Relaxed structures from a DFT study of Ni on Ti's site in BaTiO3 (P4mm)

They can include metastable forms and reference structures, such as a clean host or a free molecule. Learned potentials proposed many of the starting structures, and made any amorphous part.

A periodic cell (Ba12NiO36Ti11, charge -1, net moment 1 μB), relaxed in HSE06 with forces of up to 0.14 eV/Å left:
60
Lattice="-3.972 -7.944 -4.1134 3.972 -7.944 4.1134 -7.944 3.972 4.1134" pbc="T T T"
Ti -5.945 -5.956 -2.171
O -1.971 -11.91 -2
O -3.922 -9.928 -1.994
O -5.945 -7.93 -1.99
O -1.976 -7.914 -2.041
O -7.933 -5.966 -2.006
O -3.95 -5.962 -2.035
O -1.983 -4.007 -2.034
Ba -3.975 -7.943 -0.051
Ba -3.952 -3.987 -0.062
Ba -7.993 -3.945 -0.027
O -1.984 -13.898 0.142
O -5.95 -9.922 0.112
O -1.948 -9.919 0.125
O -9.925 -5.97 0.139
O -5.947 -5.927 0.124
O -5.95 -1.992 0.139
O -1.982 -5.961 0.2
O -1.976 -1.996 0.175
Ti -2.013 -9.933 1.931
Ti -9.965 -5.957 1.941
Ti -5.991 -5.962 1.927
Ti -6.019 -1.997 1.934
Ti -2.023 -5.972 1.976
Ni -9.938 -1.989 2.008
Ti -2.036 -1.997 2
O -1.969 -11.912 2.11
Ti -5.999 -9.936 2.054
O -3.915 -9.931 2.068
O 0.034 -9.932 2.126
O -1.965 -7.952 2.134
O 1.996 -7.951 2.12
O -5.952 -7.901 2.073
O 0.026 -5.957 2.138
O -7.914 -5.944 2.104
O -3.959 -5.949 2.132
O -5.948 -3.95 2.125
O -1.968 -3.969 2.147
O -7.953 -1.985 2.069
O -3.952 -1.982 2.117
O -5.954 -0.014 2.124
O -5.956 -9.929 3.964
Ba -7.924 -11.894 4.111
Ba -7.912 -7.973 4.105
Ba -4.026 -7.977 4.093
Ba 0.008 -7.958 4.082
Ba -7.978 -3.956 4.051
Ba -3.972 -3.957 4.088
Ba -0.015 -3.95 4.091
Ba -7.99 -0.006 4.057
Ba -3.966 -0.01 4.081
O -5.989 -1.984 4.246
O -1.984 -5.987 4.254
O -5.959 -5.945 4.258
Ti -5.993 -1.979 6.049
Ti -5.97 -5.952 6.054
Ti -1.993 -5.969 6.051
O -3.966 -5.97 6.232
O -1.986 -4.006 6.187
O -3.988 -1.987 6.181

A periodic cell (Ba12NiO36Ti11, charge +2), relaxed in DD-RSH-CAM with forces of up to 0.17 eV/Å left:
60
Lattice="-3.972 -7.944 -4.1134 3.972 -7.944 4.1134 -7.944 3.972 4.1134" pbc="T T T"
O -3.437 -5.953 -2.461
Ti -6.233 -5.951 -2.18
O -1.976 -11.855 -2.005
O -3.948 -9.881 -2.002
O -5.931 -7.867 -1.996
O -1.842 -7.877 -1.855
Ni -1.761 -5.962 -1.778
O -1.846 -4.027 -1.848
O -5.973 -9.924 0.034
Ba -3.941 -7.95 -0.043
Ba -3.947 -3.955 -0.028
Ba -7.992 -3.946 0.018
O -2.008 -13.885 0.147
O -5.925 -5.962 0.071
O -1.934 -5.97 0.085
O -5.968 -1.99 0.143
O -2.005 -9.947 0.193
O -9.92 -5.899 0.17
O -1.984 -1.963 0.162
Ti -6.006 -9.938 1.786
Ti -9.952 -5.958 1.942
Ti -5.981 -5.959 1.871
Ti -5.929 -1.988 1.926
Ti -1.99 -1.987 1.944
Ti -2.035 -9.947 1.966
Ti -2.002 -5.977 1.964
O -1.955 -11.976 2.143
O -5.97 -11.873 2.091
O 0.036 -9.977 2.129
O -7.916 -9.922 2.112
O -3.995 -9.946 2.141
O -5.941 -7.991 2.094
O -1.974 -7.955 2.11
O 1.993 -7.967 2.114
O -7.879 -5.969 2.071
O -3.924 -5.977 2.059
O 0.007 -5.959 2.112
O -5.919 -4.001 2.085
O -1.976 -3.963 2.087
O -3.987 -1.97 2.084
O -5.949 0.031 2.086
O -7.886 -1.992 2.154
Ba -0.024 -7.962 4.039
Ba -8.005 -7.87 4.029
Ba -4.018 -3.995 4.035
Ba -0.018 -3.964 4.024
Ba -4.016 -7.952 4.088
Ba -7.898 -4.01 4.104
Ba -7.903 0.011 4.115
Ba -4.025 0.002 4.071
O -2.025 -5.955 4.188
O -5.941 -6.018 4.305
O -5.94 -1.99 4.295
O -6.405 -9.924 4.798
Ti -2.102 -5.967 5.993
Ti -6.005 -5.999 6.082
Ti -5.972 -2.023 6.07
O -3.935 -5.944 6.213
O -0.051 -5.934 6.191
Ba -4.035 -4.028 8.156

A periodic cell (Ba12NiO36Ti11, charge +2), relaxed in DD-RSH-CAM with forces of up to 0.21 eV/Å left:
60
Lattice="-3.972 -7.944 -4.1134 3.972 -7.944 4.1134 -7.944 3.972 4.1134" pbc="T T T"
O -3.472 -6.009 -2.63
Ti -6.215 -5.963 -2.189
O -1.968 -11.885 -2.013
O -3.882 -9.857 -2.018
O -5.887 -7.835 -1.984
O -7.978 -5.938 -2.033
O -1.914 -3.859 -1.915
Ni -1.694 -5.87 -1.71
O -5.946 -9.918 0.048
Ba -3.981 -7.969 0.027
Ba 0.042 -7.973 0.047
Ba -7.956 -3.97 -0.044
Ba -3.971 -3.94 -0.005
O -1.992 -13.879 0.136
O -9.925 -5.97 0.09
O -5.916 -5.955 0.111
O -5.931 -2.003 0.132
O -2.018 -9.946 0.226
O -1.991 -5.965 0.204
O -1.985 -1.961 0.162
Ti -6.025 -9.945 1.806
Ti -9.971 -6.082 1.883
Ti -5.985 -5.921 1.919
Ti -5.958 -1.982 1.931
Ti -2.037 -9.939 2.001
Ti -2.031 -5.989 2.015
Ti -2.039 -2.013 1.956
O -5.954 -11.86 2.115
O -7.887 -9.918 2.111
O 0.019 -9.932 2.113
O -5.944 -7.982 2.109
O -1.988 -7.949 2.145
O 1.989 -7.907 2.103
O -3.938 -5.974 2.116
O 0.029 -5.954 2.121
O -7.936 -5.904 2.069
O -5.888 -4.009 2.092
O -1.955 -3.93 2.113
O -7.763 -2.003 2.126
O -3.909 -1.958 2.102
O -5.929 0.027 2.077
O -1.928 -11.985 2.153
O -3.98 -9.936 2.175
O -9.799 -4.035 2.188
Ba -8.029 -7.826 4.012
Ba -0.031 -7.963 4.05
Ba -4.012 -7.934 4.077
Ba -4.015 -3.996 4.061
Ba -0.026 -3.97 4.053
Ba -7.922 -0.006 4.127
Ba -3.989 -0.014 4.063
O -5.973 -5.976 4.243
O -2.006 -5.949 4.212
O -5.927 -1.985 4.281
O -6.511 -9.937 4.665
Ti -2.1 -5.993 6.023
Ti -6.032 -6.045 6.055
Ti -5.999 -2.063 6.071
O -3.933 -5.944 6.187
Ba -4.071 -4.096 8.102

A periodic cell (Ba12NiO36Ti11, charge +1, net moment 3 μB), relaxed in DD-RSH-CAM with forces of up to 0.13 eV/Å left:
60
Lattice="-3.972 -7.944 -4.1134 3.972 -7.944 4.1134 -7.944 3.972 4.1134" pbc="T T T"
Ti -6.12 -5.965 -2.223
O -1.964 -11.92 -2.009
O -3.87 -9.875 -2.006
O -1.981 -7.994 -2
O -5.87 -7.874 -2.011
O -7.944 -5.969 -2.034
O -4.015 -5.989 -2.027
Ni -1.935 -5.91 -1.965
Ba -7.949 -4.019 -0.077
Ba -4.011 -7.969 0.046
Ba -0.008 -7.964 0.003
Ba -4 -3.959 0.004
O -2.023 -13.897 0.095
O -5.942 -9.926 0.097
O -9.924 -6.002 0.101
O -5.948 -2.013 0.12
O -1.957 -1.969 0.143
O -1.991 -9.958 0.186
O -1.995 -5.966 0.172
O -5.985 -5.94 0.16
Ti -6.014 -9.999 1.901
Ti -9.96 -6.121 1.898
Ti -6.006 -5.978 1.941
Ti -6.049 -2.024 1.925
Ti -2.035 -2.009 1.943
Ti -2.025 -9.932 1.965
Ti -2.047 -5.973 1.957
O -1.945 -11.968 2.117
O -5.944 -11.918 2.068
O 1.951 -11.816 2.115
O -7.866 -9.935 2.147
O -3.959 -9.944 2.139
O 0.003 -9.903 2.116
O -2 -7.953 2.117
O -5.957 -7.895 2.082
O 1.996 -7.9 2.115
O -3.948 -5.95 2.11
O 0.022 -5.966 2.101
O -7.968 -5.909 2.111
O -5.923 -3.957 2.111
O -1.943 -3.954 2.102
O -7.853 -2.016 2.083
O -3.87 -1.962 2.092
O -5.95 0.005 2.083
Ba -3.988 -0.042 4.047
O -5.948 -9.936 4.101
Ba -0.047 -7.977 4.065
Ba -7.972 -7.927 4.052
Ba -4.009 -7.933 4.068
Ba -4.012 -3.988 4.062
Ba -0.035 -3.974 4.059
Ba -7.973 -0.031 4.05
O -2.004 -5.977 4.228
O -5.988 -5.946 4.248
O -5.945 -1.994 4.269
Ti -2.073 -6.011 6.03
Ti -6.038 -6.027 6.056
Ti -6.043 -2.065 6.07
O -3.941 -5.957 6.204
Ba -4.013 -4.035 8.134

A periodic cell (Ba12NiO36Ti11), relaxed in DD-RSH-CAM with forces of up to 0.16 eV/Å left:
60
Lattice="-3.972 -7.944 -4.1134 3.972 -7.944 4.1134 -7.944 3.972 4.1134" pbc="T T T"
Ti -6.122 -5.967 -2.191
O -1.983 -11.926 -2.016
O -3.964 -9.956 -2.022
O -1.996 -8.071 -2.032
O -5.896 -7.886 -2.007
O -4.029 -5.974 -2.003
Ni -1.913 -5.985 -1.971
O -7.945 -5.944 -1.993
Ba -3.987 -7.976 -0.009
Ba -7.952 -3.986 -0.017
Ba -3.992 -3.971 -0.002
O -2.032 -13.897 0.125
O -5.943 -9.928 0.1
O -9.948 -5.979 0.091
O -5.926 -2.004 0.129
O -1.984 -1.975 0.143
O -1.976 -9.96 0.161
O -5.961 -5.979 0.17
O -1.993 -5.974 0.161
Ti -6.042 -9.952 1.903
Ti -2.046 -5.981 1.948
Ti -10.02 -5.947 1.902
Ti -6.008 -2.014 1.947
Ti -2.031 -2.021 1.946
Ti -2.04 -9.938 1.952
Ti -6.022 -5.978 1.962
O -1.918 -11.97 2.129
O -5.95 -11.868 2.147
O 1.977 -11.828 2.081
O -3.898 -9.957 2.097
O -7.91 -9.921 2.068
O 0.029 -9.914 2.101
O -5.923 -7.982 2.147
O -1.974 -7.955 2.119
O 1.994 -7.89 2.1
O -7.889 -5.988 2.101
O -3.921 -5.981 2.121
O 0.011 -5.955 2.09
O -5.912 -3.986 2.102
O -1.988 -3.966 2.1
O -7.809 -1.998 2.099
O -3.905 -1.965 2.111
O -5.937 0.027 2.091
Ba -0.027 -7.961 4.049
Ba -8.016 -7.944 4.027
Ba -0.028 -3.973 4.047
O -5.954 -9.944 4.104
Ba -3.974 -7.957 4.079
Ba -7.974 -3.997 4.057
Ba -4.011 -3.987 4.075
Ba -7.971 -0.013 4.064
Ba -4.011 -0.011 4.082
O -5.967 -5.952 4.221
O -5.961 -1.986 4.223
O -1.989 -5.947 4.264
Ti -6.045 -6.031 6.031
Ti -6.043 -2.014 6.029
Ti -2.072 -5.996 6.072
O -3.937 -5.939 6.214
Ba -4.044 -3.987 8.148

A periodic cell (Ba12NiO36Ti11, charge -4, net moment 2 μB), relaxed in DD-RSH-CAM:
60
Lattice="-3.972 -7.944 -4.1134 3.972 -7.944 4.1134 -7.944 3.972 4.1134" pbc="T T T"
Ti -5.913 -5.959 -2.147
Ni -1.989 -5.961 -2.06
O -1.987 -11.917 -2.001
O -3.949 -9.927 -1.996
O -1.99 -8.061 -2.02
O -5.97 -7.906 -1.979
O -4.083 -5.96 -2.005
O -5.948 -9.908 0.031
Ba -3.963 -7.941 -0.048
Ba -7.975 -3.953 -0.028
Ba -3.94 -3.979 -0.048
O -2.003 -13.896 0.144
O -1.951 -9.959 0.122
O -9.939 -5.988 0.109
O -1.987 -5.96 0.13
O -5.984 -5.919 0.121
O -5.922 -2.002 0.121
O -1.972 -1.955 0.169
Ti -5.937 -5.973 1.947
Ti -9.928 -5.937 1.941
Ti -5.998 -1.997 1.947
Ti -2.003 -9.919 1.951
Ti -1.979 -5.966 2
O -1.986 -11.933 2.125
O 1.993 -11.8 2.099
O -3.867 -9.955 2.076
Ti -5.968 -9.935 2.076
O 0.031 -9.939 2.119
O -1.962 -8.045 2.122
O 1.989 -7.932 2.113
O -5.978 -7.833 2.085
O 0.083 -5.956 2.132
O -7.96 -5.946 2.106
O -4.069 -5.932 2.126
O -5.955 -3.932 2.122
O -1.982 -3.88 2.13
O -7.834 -1.978 2.079
O -3.953 -1.966 2.119
Ti -2.005 -2.014 2.052
O -5.95 -0.006 2.1
O -4.019 1.969 2.104
O -5.956 -9.936 4.013
Ba -7.935 -11.903 4.092
Ba -7.924 -7.975 4.08
Ba -4.011 -7.983 4.089
Ba 0.032 -7.966 4.081
Ba -7.97 -3.956 4.06
Ba -3.975 -3.951 4.096
Ba 0.008 -3.957 4.081
Ba -7.976 -0.002 4.065
Ba -3.965 -0.008 4.087
O -1.994 -5.993 4.204
O -5.975 -5.926 4.238
O -5.968 -1.979 4.222
Ti -1.966 -5.957 6.048
Ti -5.964 -5.984 6.065
Ti -5.967 -1.986 6.052
O -3.977 -5.965 6.209
O -1.998 -4.094 6.182
O -4.075 -1.988 6.2

A periodic cell (Ba12NiO36Ti11, charge +2, net moment 2 μB), relaxed in DD-RSH-CAM with forces of up to 0.14 eV/Å left:
60
Lattice="-3.972 -7.944 -4.1134 3.972 -7.944 4.1134 -7.944 3.972 4.1134" pbc="T T T"
Ti -5.888 -5.976 -2.205
O -1.974 -11.946 -2.004
O -3.848 -9.866 -1.992
O -1.996 -8.029 -1.996
O -5.957 -7.927 -2.017
Ni -1.999 -5.959 -1.954
O -4.071 -5.918 -2.026
O -1.991 -3.892 -1.986
Ba -3.998 -7.937 -0.016
Ba -7.928 -4.03 -0.027
Ba -4.004 -3.974 0.017
O -1.992 -13.888 0.117
O -5.971 -9.921 0.089
O -9.923 -6.003 0.121
O -5.944 -1.988 0.128
O -1.936 -9.956 0.165
O -5.971 -5.954 0.165
O -1.994 -5.973 0.169
O -1.961 -1.962 0.152
Ti -1.826 -9.952 1.947
Ti -6.123 -9.949 1.882
Ti -9.935 -6.114 1.917
Ti -5.974 -5.949 1.944
Ti -2.03 -5.943 1.949
Ti -6.048 -1.992 1.916
Ti -2.065 -1.959 1.942
O -5.933 -11.871 2.086
O -2.066 -11.862 2.125
O 0.037 -9.98 2.114
O -7.931 -9.925 2.127
O -5.912 -7.966 2.095
O -2.015 -7.993 2.129
O 1.988 -7.924 2.117
O -3.956 -5.959 2.112
O 0.026 -5.977 2.108
O -7.947 -5.942 2.107
O -5.933 -3.979 2.097
O -1.947 -3.993 2.099
O -7.867 -1.998 2.084
O -3.903 -1.991 2.092
O -5.957 0.01 2.091
O -4.03 1.988 2.095
O -4 -9.924 2.153
Ba -3.97 -3.958 4.022
Ba -3.977 -0.007 4.018
O -5.971 -9.93 4.145
Ba -7.927 -7.93 4.058
Ba -3.946 -7.892 4.094
Ba -0.015 -7.939 4.093
Ba -0.013 -3.974 4.068
Ba -7.943 -3.95 4.073
Ba -7.96 -0.008 4.092
O -5.96 -5.912 4.24
O -2.002 -5.963 4.25
O -5.957 -1.988 4.282
Ti -1.909 -5.995 6.049
Ti -5.903 -5.792 6.031
Ti -6.039 -1.982 6.061
O -4.05 -5.994 6.217
Ba -3.969 -4.01 8.193

A periodic cell (Ba12NiO36Ti11, charge +2), relaxed in HSE06 with forces of up to 0.26 eV/Å left:
60
Lattice="-3.972 -7.944 -4.1134 3.972 -7.944 4.1134 -7.944 3.972 4.1134" pbc="T T T"
O -3.409 -6.037 -2.495
Ti -6.197 -5.967 -2.18
O -1.968 -11.896 -2.009
O -3.909 -9.87 -2.023
O -5.888 -7.842 -1.98
O -7.966 -5.936 -2.031
O -1.919 -3.86 -1.915
Ni -1.728 -5.913 -1.764
O -5.95 -9.917 0.046
Ba -3.967 -7.971 -0.006
Ba -7.976 -3.968 -0.028
Ba -3.967 -3.948 -0.014
O -1.986 -13.876 0.139
Ba 0.046 -7.979 0.051
O -9.94 -5.974 0.078
O -1.957 -5.972 0.123
O -5.911 -5.949 0.099
O -5.959 -1.995 0.144
O -1.993 -1.947 0.142
O -2.03 -9.966 0.212
Ti -6.026 -9.943 1.81
Ti -9.996 -6.075 1.884
Ti -5.959 -5.927 1.913
Ti -5.978 -1.973 1.946
Ti -2.044 -2.015 1.94
Ti -2.046 -9.973 1.985
Ti -2.019 -6.01 1.989
O -5.947 -11.862 2.115
O -7.883 -9.913 2.115
O 0.008 -9.924 2.118
O -5.956 -7.95 2.11
O -1.99 -7.92 2.124
O 1.994 -7.897 2.109
O -3.937 -5.96 2.086
O -7.953 -5.896 2.076
O 0.017 -5.945 2.112
O -5.914 -3.997 2.099
O -1.967 -3.924 2.091
O -3.935 -1.956 2.097
O -5.936 0.029 2.08
O -1.923 -11.962 2.159
O -3.987 -9.925 2.18
O -9.69 -4.107 2.196
O -7.83 -1.969 2.165
Ba -8.014 -7.881 4.036
Ba -0.033 -3.981 4.047
Ba -0.035 -7.958 4.053
Ba -4.018 -7.937 4.085
Ba -4.017 -3.993 4.061
Ba -7.941 -0.005 4.109
Ba -3.999 -0.007 4.064
O -5.966 -5.975 4.238
O -2.011 -5.946 4.202
O -5.928 -1.98 4.264
O -6.391 -9.954 4.745
Ti -2.108 -5.981 6.032
Ti -6.033 -6.038 6.064
Ti -5.999 -2.051 6.066
O -3.935 -5.931 6.189
Ba -4.061 -4.05 8.119

A periodic cell (Ba12NiO36Ti11, charge +1, net moment 5 μB), relaxed in HSE06 with forces of up to 0.11 eV/Å left:
60
Lattice="-3.972 -7.944 -4.1134 3.972 -7.944 4.1134 -7.944 3.972 4.1134" pbc="T T T"
Ti -6.096 -5.977 -2.206
O -1.966 -11.905 -2.01
O -3.885 -9.876 -2.004
O -5.879 -7.887 -2.003
O -1.988 -7.929 -2.007
O -7.926 -5.967 -2.026
O -3.943 -5.967 -2.028
Ni -1.999 -5.964 -2.012
O -1.996 -3.9 -2.009
Ba -7.952 -4.017 -0.069
Ba -4.01 -7.972 0.03
Ba -0.015 -7.96 -0.007
Ba -3.997 -3.972 -0.006
O -2.006 -13.899 0.1
O -5.947 -9.93 0.095
O -9.927 -5.988 0.1
O -1.999 -5.97 0.149
O -5.974 -5.944 0.145
O -5.952 -2.007 0.116
O -1.963 -1.977 0.129
O -1.99 -9.95 0.173
Ti -6.01 -10.009 1.9
Ti -9.969 -6.1 1.907
Ti -6.015 -5.99 1.941
Ti -2.055 -5.984 1.948
Ti -6.062 -2.035 1.928
Ti -2.05 -2.018 1.939
Ti -2.024 -9.937 1.964
O -1.929 -11.958 2.121
O -5.938 -11.91 2.08
O -3.961 -9.941 2.146
O 0.007 -9.913 2.113
O -5.953 -7.89 2.093
O -1.99 -7.947 2.116
O 1.999 -7.908 2.113
O 0.027 -5.961 2.101
O -7.961 -5.897 2.11
O -3.943 -5.947 2.109
O -1.943 -3.95 2.103
O -5.929 -3.948 2.112
O -7.89 -1.999 2.076
O -3.893 -1.963 2.094
O -5.949 0.012 2.094
O -7.868 -9.927 2.153
O -5.955 -9.932 4.145
Ba -0.039 -7.974 4.069
Ba -7.975 -7.936 4.06
Ba -4.002 -7.937 4.072
Ba -4.013 -3.991 4.069
Ba -0.027 -3.981 4.069
Ba -7.981 -0.038 4.051
Ba -3.988 -0.039 4.059
O -5.983 -5.951 4.239
O -1.996 -5.972 4.225
O -5.947 -1.989 4.256
Ti -2.074 -6.021 6.037
Ti -6.031 -6.038 6.055
Ti -6.042 -2.071 6.068
O -3.943 -5.957 6.207
Ba -4.015 -4.027 8.149

A periodic cell (Ba12NiO36Ti11, net moment 4 μB), relaxed in HSE06:
60
Lattice="-3.972 -7.944 -4.1134 3.972 -7.944 4.1134 -7.944 3.972 4.1134" pbc="T T T"
Ti -6.1 -5.976 -2.186
O -1.976 -11.948 -2.011
O -3.954 -9.961 -2.013
O -1.985 -8.058 -2.025
O -5.876 -7.874 -2.001
O -3.981 -5.957 -2.01
Ni -1.977 -5.985 -2.041
O -7.932 -5.947 -1.994
Ba -3.986 -7.975 -0.016
Ba -7.955 -3.986 -0.011
Ba -3.988 -3.978 -0.011
O -2.024 -13.899 0.12
O -1.977 -9.963 0.144
O -5.944 -9.934 0.104
O -9.94 -5.983 0.092
O -2.003 -5.972 0.141
O -5.927 -2 0.123
O -1.986 -1.973 0.135
O -5.953 -5.978 0.161
Ti -6.04 -9.962 1.913
Ti -2.049 -6.006 1.94
Ti -10.02 -5.932 1.911
Ti -6.028 -2.032 1.946
Ti -2.036 -2.047 1.947
Ti -2.04 -9.955 1.95
Ti -6.022 -5.992 1.964
O -1.91 -11.955 2.125
O 1.98 -11.832 2.085
O -3.897 -9.956 2.104
O -7.906 -9.926 2.076
O 0.024 -9.908 2.098
O -1.975 -7.943 2.113
O 1.994 -7.905 2.1
O -7.892 -5.992 2.105
O -3.925 -5.973 2.125
O 0.007 -5.958 2.088
O -5.915 -3.971 2.105
O -1.989 -3.953 2.099
O -7.843 -1.993 2.088
O -3.904 -1.954 2.111
O -5.94 0.033 2.096
O -5.938 -11.86 2.162
O -5.919 -7.972 2.155
Ba -8.003 -7.947 4.038
Ba -0.031 -3.985 4.047
Ba -3.98 -7.962 4.091
Ba -0.03 -7.967 4.051
Ba -7.981 -3.983 4.053
Ba -4.013 -3.992 4.078
Ba -7.987 -0.019 4.055
Ba -4.011 -0.016 4.084
O -5.957 -9.928 4.168
O -5.966 -5.944 4.211
O -5.965 -1.989 4.213
O -1.987 -5.944 4.26
Ti -6.045 -6.014 6.033
Ti -6.045 -1.994 6.03
Ti -2.071 -6.015 6.075
O -3.936 -5.934 6.213
Ba -4.035 -3.984 8.159

A periodic cell (Ba12NiO36Ti11, charge +2), relaxed in DD-RSH-CAM with forces of up to 0.14 eV/Å left:
60
Lattice="-3.972 -7.944 -4.1134 3.972 -7.944 4.1134 -7.944 3.972 4.1134" pbc="T T T"
O -3.428 -5.945 -2.461
Ti -6.227 -5.969 -2.181
O -1.974 -11.804 -2.01
O -3.932 -9.863 -2.006
O -5.924 -7.816 -2.003
O -1.853 -3.979 -1.865
O -1.823 -7.815 -1.838
Ni -1.755 -5.977 -1.773
Ba -3.961 -7.953 -0.053
O -5.974 -9.91 0.017
Ba -8.007 -3.958 0.023
Ba -3.968 -3.973 -0.021
O -2.003 -13.867 0.139
O -1.931 -5.959 0.089
O -5.926 -5.946 0.079
O -2.003 -9.941 0.182
O -9.924 -5.895 0.164
O -5.964 -1.996 0.151
O -1.985 -1.962 0.152
Ti -6.046 -9.939 1.772
Ti -9.994 -6.006 1.95
Ti -6.016 -5.968 1.886
Ti -5.951 -2.004 1.938
Ti -2.03 -2.044 1.943
Ti -2.074 -10.003 1.965
Ti -2.04 -6.046 1.981
O -4.02 -13.87 2.076
O -1.95 -11.942 2.135
O -5.951 -11.844 2.087
O 0.056 -9.975 2.128
O -7.883 -9.902 2.106
O -3.958 -9.94 2.138
O -5.915 -7.976 2.092
O -1.963 -7.922 2.108
O 2.007 -7.916 2.114
O -7.857 -5.955 2.073
O -3.886 -5.97 2.064
O 0.045 -5.947 2.112
O -5.91 -3.993 2.091
O -1.969 -3.911 2.083
O -3.974 -1.966 2.079
O -5.948 0.038 2.085
O -7.881 -1.986 2.156
Ba -0.025 -7.983 4.044
Ba -8.009 -7.878 4.016
Ba -0.036 -3.979 4.025
Ba -4.01 -7.966 4.086
Ba -7.901 -4.03 4.117
Ba -4.025 -4.011 4.052
Ba -7.904 -0.004 4.12
Ba -4.033 0.001 4.067
O -2.018 -5.959 4.189
O -5.935 -6.025 4.297
O -5.932 -1.989 4.279
O -6.398 -9.919 4.798
Ti -2.102 -5.981 6.009
Ti -6.019 -6.083 6.092
Ti -6.018 -2.091 6.074
O -3.921 -5.938 6.208
Ba -4.034 -4.038 8.16

A periodic cell (Ba12NiO36Ti11, charge +2, net moment 4 μB), relaxed in DD-RSH-CAM:
60
Lattice="-3.972 -7.944 -4.1134 3.972 -7.944 4.1134 -7.944 3.972 4.1134" pbc="T T T"
O -3.415 -6.071 -2.533
Ti -6.209 -5.979 -2.2
O -1.968 -11.891 -2.01
O -3.881 -9.853 -2.01
O -5.9 -7.808 -1.981
O -1.836 -7.99 -1.887
O -1.889 -3.866 -1.877
Ni -1.708 -5.871 -1.739
O -5.955 -9.903 0.04
Ba -3.989 -7.972 0.01
Ba -7.996 -3.967 -0.04
Ba -3.968 -3.962 -0.007
O -2.021 -13.871 0.128
Ba 0.05 -8.004 0.066
O -9.921 -5.96 0.129
O -5.932 -5.94 0.117
O -1.987 -5.944 0.135
O -5.952 -2.003 0.143
O -2.001 -9.963 0.204
O -1.979 -1.934 0.156
Ti -6.048 -9.952 1.8
Ti -9.968 -6.095 1.921
Ti -6.013 -5.956 1.916
Ti -5.953 -2.021 1.933
Ti -2.039 -2.029 1.948
Ti -2.05 -10.014 1.976
Ti -2.046 -6.047 2.013
O -4.005 -13.872 2.076
O -1.938 -11.948 2.148
O -5.947 -11.842 2.091
O -7.891 -9.906 2.076
O 0.025 -9.934 2.127
O -5.938 -7.952 2.098
O -1.98 -7.904 2.117
O 1.989 -7.9 2.103
O -3.914 -5.96 2.095
O -7.913 -5.914 2.091
O 0.027 -5.943 2.097
O -5.907 -3.981 2.1
O -1.959 -3.88 2.097
O -7.831 -2.005 2.12
O -3.946 -1.949 2.089
O -5.951 0.044 2.075
O -3.96 -9.93 2.156
Ba -0.043 -3.977 4.042
Ba -4.034 -7.962 4.09
Ba -0.03 -7.974 4.05
Ba -7.986 -7.918 4.056
Ba -4.022 -3.999 4.063
Ba -7.917 0.023 4.135
Ba -4.009 -0.013 4.054
O -2.012 -5.952 4.187
O -5.961 -5.984 4.27
O -5.953 -1.982 4.259
O -6.366 -9.922 4.682
Ti -2.1 -6.006 6.012
Ti -6.022 -6.042 6.083
Ti -6.019 -2.062 6.057
O -3.921 -5.925 6.194
Ba -4.037 -4.024 8.122

A periodic cell (Ba12NiO36Ti11, net moment 4 μB), relaxed in DD-RSH-CAM with forces of up to 0.18 eV/Å left:
60
Lattice="-3.972 -7.944 -4.1134 3.972 -7.944 4.1134 -7.944 3.972 4.1134" pbc="T T T"
Ti -5.983 -5.987 -2.193
O -1.971 -11.876 -2.016
O -3.934 -9.931 -2.028
O -5.955 -7.956 -2.028
O -1.983 -7.934 -2.046
O -4.018 -5.956 -1.986
O -7.893 -5.95 -1.999
O -1.971 -3.959 -2.042
Ni -2.057 -5.993 -1.947
Ba -4.006 -7.952 -0.07
Ba -4.019 -3.99 -0.05
Ba -0.061 -11.935 -0.035
Ba -7.945 -3.998 -0.037
O -1.992 -13.903 0.121
O -5.958 -9.939 0.102
O -1.988 -9.929 0.136
O -9.923 -5.965 0.112
O -1.998 -5.965 0.11
O -5.959 -1.991 0.139
O -1.981 -1.999 0.116
O -5.97 -5.981 0.175
Ti -6.034 -9.952 1.885
Ti -2.073 -9.953 1.931
Ti -10.01 -5.994 1.911
Ti -2.057 -5.979 1.929
Ti -6.039 -2.023 1.945
Ti -2.065 -2.013 1.919
Ti -6.039 -5.992 1.964
O -5.937 -11.867 2.146
O -1.981 -11.893 2.103
O -7.902 -9.921 2.082
O -3.93 -9.919 2.1
O 0.056 -9.934 2.097
O -1.964 -7.925 2.109
O 2.005 -7.908 2.098
O -7.898 -5.964 2.113
O -3.912 -5.974 2.111
O 0.04 -5.958 2.085
O -5.939 -3.981 2.113
O -1.969 -3.984 2.093
O -7.872 -1.991 2.123
O -3.919 -2 2.097
O -5.934 0.02 2.103
O -5.939 -7.97 2.153
Ba -4.006 -0.011 4.049
Ba -3.966 -7.953 4.088
Ba -0.028 -7.955 4.07
Ba 3.932 -7.953 4.085
Ba -7.984 -3.992 4.062
Ba -4.002 -3.994 4.066
Ba -0.023 -3.998 4.056
Ba -7.967 -0.022 4.065
O -5.967 -9.939 4.241
O -5.947 -5.963 4.241
O -5.95 -1.992 4.238
O -1.981 -5.949 4.261
Ti -6.032 -6.029 6.042
Ti -6.025 -2.047 6.038
Ti -2.04 -5.992 6.066
O -3.914 -5.953 6.218
